formula, space group, case, theory, remark, result, observed
Sn₂N₂S, P6₃/mmc, -, PBEsol, doubtful, mean distance to the nearest neighbour 2.267 Å; mean distance from the Sn site to its 4 nearest neighbours 2.182 Å, -
beta-stannous fluoride, P2₁2₁2₁, -, SevenNet-l3i5 (machine-learned potential), -, volume 19.1 Å³/atom, volume = 18.11 Å³/atom (diffraction)
B1 zinc oxide, -, relaxed from C2/c, rigid-ion Morse (force field), -, energy relative to the P42/mmc structure -397.0 meV/atom, -
GaAlO3, Cm, -1.6% biaxial strain in the (001) plane, PBE, -, mean electron mass 0.32 m_e, -
AlSi2Se6, C222, -, MACE-MPA-0 (machine-learned potential), doubtful: it relaxed to a cell whose proportions differ from the given one's by over 8%, energy of formation -0.29 eV/atom, -
RuIr, P-6m2, constrained to the LiIr lattice, PBEsol, -, "resistivity times mean free path, ρλ (along c) 3.723 10⁻¹⁶ Ω m²", -
ordered Si₀.₅Sn₀.₅, Fm-3m, -, PBE, -, volume 22.6 Å³/atom, -
Al4PAs3, R3m, -, r²SCAN, -, energy of formation -0.66 eV/atom, -
W₃GeSi₅, Fmm2, -, PBEsol, doubtful, density of states within about 0.2 eV of the Fermi level 0.094 states/eV per atom, -
Na₂Hf₃Cl₈, R3m, -, PET-MAD-S 1.6 (machine-learned potential), -, energy of formation -1.74 eV/atom, -
ordered CdS₀.₇₅Se₀.₂₅, P3m1, 8 GPa, PBE, without LO-TO splitting, top optical phonon 326 cm-1, -
AgIn₂, I4/mmm, -, PBEsol, -, lattice constant a 3.150 Å; lattice constant c 13.03 Å; density 8.673 g/cm³; mean distance to the nearest neighbour 2.989 Å, -